With r²SCAN, we obtain for BeP₂ (beryllium diphosphide) (space group P2₁/c) an electronic dielectric constant of 8.52, an ε_ion of 0.30, a refractive index n of 2.92, a birefringence of 0.144, a sub-bandgap reflectance of 0.240 and an αe of 8.32 Å³ per formula unit. With HSE06, we obtain for AuBr (space group P42/ncm) an electronic dielectric constant of 5.36, a refractive index n of 2.32, a birefringence of 0.295, a sub-bandgap reflectance of 0.157 and an αe of 7.70 Å³ per formula unit. Calculations on Nb₃S₆Y (space group P6₃/mcm) with HSE06 yield an electronic dielectric constant of 11.4, a refractive index n of 3.38, a birefringence of 1.026, a sub-bandgap reflectance of 0.295 and an αe of 37.4 Å³ per formula unit. With r²SCAN+U and HSE06, we obtain for F₆Mn₂Zn (space group P4₂/mnm) an electronic dielectric constant of 2.29, an ε_ion of 5.16, a refractive index n of 1.51, a birefringence of 0.031, a sub-bandgap reflectance of 0.042 and an αe of 8.14 Å³ per formula unit. Calculations on Ca(H2PO2)2 (space group C2/c) with r²SCAN and r²SCAN+rVV10 yield an electronic dielectric constant of 2.53, an ε_ion of 2.48, a refractive index n of 1.59, a birefringence of 0.043, a sub-bandgap reflectance of 0.052 and an αe of 10.8 Å³ per formula unit. With r²SCAN and HSE06, we obtain for SrRuTaO6 (space group P312) an electronic dielectric constant of 4.43, an ε_ion of 15.0, a refractive index n of 2.11, a birefringence of 0.475, a sub-bandgap reflectance of 0.127 and an αe of 16.2 Å³ per formula unit. With r²SCAN, we obtain for NdTaO₄ (neodymium orthotantalate) (space group C2/c) an electronic dielectric constant of 4.28, an ε_ion of 15.7, a refractive index n of 2.07, a birefringence of 0.104, a sub-bandgap reflectance of 0.121 and an αe of 9.94 Å³ per formula unit. Experiment gives it an electronic permittivity of 4.57 (M-type fergusonite, I2/a, ceramic, 300 K, infrared reflectivity fit). With HSE06, we obtain for MgB₇ (magnesium heptaboride) (space group Imma) an electronic dielectric constant of 8.17, a refractive index n of 2.86, a birefringence of 0.064, a sub-bandgap reflectance of 0.232 and an αe of 10.6 Å³ per formula unit.